DFT results

## CoNi2Si6 (100) (Immm, orthorhombic), thickness t = 5.7 Å
r²SCAN results
surface energy σ: 1.72 J m-2

## Rb6PAs (11-20) (P-6m2, hexagonal), thickness t = 6.1 Å
PBE results
average nearest-neighbor distance: 3.464 Å
slab thickness between the outermost nuclei: 4.150 Å
minimum distance between any two atoms: 3.345 Å

## Pb2PF (R-3m, rhombohedral)
r²SCAN results
N(E) within ~0.2 eV of E_F: 0.015 states/eV per atom

## Au (gold) (Im-3m, cubic), (110) surface, thickness t = 9.2 Å
LDA results
work function Φ: 5.60 eV
experimental value: Au (fcc, Fm-3m): work function 5.37 eV ((110) face)

## GeSi5C5Sn (P3m1), neutral Si vacancy (site 2 of 5), 36-atom cell, from the pure elements
PBEsol results
formation energy: 5.72 eV

## CsCl (Pm-3m)
PBE+D3(BJ) results
polycrystalline longitudinal sound velocity: 2.793 km/s
transverse acoustic velocity v_T in polycrystalline form: 1.612 km/s
elastic Debye temperature θ_D: 161.4 K
experimental value: longitudinal speed of sound 2.809 km/s (CsCl type, 298 K, Hill average from single-crystal constants, ultrasonic pulse), transverse speed of sound 1.585 km/s (CsCl structure, polycrystal, derived from elastic constants and density, VRH average), Debye temperature 160.5 K (CsCl type, 298 K, from elastic constants, Hill average from single-crystal constants)

## MgZnO2 (P-6m2, hexagonal)
PBEsol results
V/N: 11.2 A^3/atom

## BiSbSeTe2 (P1)
PBE+D3(BJ) results
calculated electronic gap between occupied and empty levels: 0.104 eV

## BiIr2NbS8 (Pmn21, orthorhombic), 2D form, 2L
r2SCAN+D3(BJ)-ATM results
calculated smallest direct gap: 0.458 eV

## InGaAl2O6 (10-10) (P-3m1, trigonal), thickness t = 5.5 Å
PBE results
ionisation energy: 6.27 eV

## HfZrTi2O8 (Cm), neutral O vacancy (site 2 of 8), 36-atom cell
r²SCAN results
calculated largest energy gap near the Fermi level: 2.713 eV
calculated electronic gap between occupied and empty levels: 0.429 eV

## Pt4SSe7, Fe substituting for Pt (site 1 of 3) in a sheet, 1 in 8
PBE results
substitutional energy: 0.86 eV

## Bi3Se4 (R-3m), sheet, 2 layers
LDA results
N(E) within ~0.2 eV of E_F: 0.362 states/eV per atom

## AlGaB10N10As2 (P1)
r2SCAN+D3(BJ)-ATM results
remark: doubtful: the cells may differ in a second way, such as a distortion that only some of them made, so their differences needn't come from the stated change
alloy formation enthalpy from the Cm parent compounds AlB5N5As and GaB5N5As: -6.472 meV/atom

## TiSe (titanium(II) selenide) (Pnma, orthorhombic), (100) surface, thickness t = 6.4 Å
PBEsol results
remark: doubtful: the cells may differ in a second way, such as a distortion that only some of them made, so their differences needn't come from the stated change
N(E) within ~0.2 eV of E_F: 0.911 states/eV per atom

## YScTa2O8 (P2, monoclinic), neutral Li_i, periodic cell with 24 atoms
r²SCAN results
remark: doubtful
cell spin magnetic moment: 0.012 μB
maximum site-projected spin moment: 0.018 μB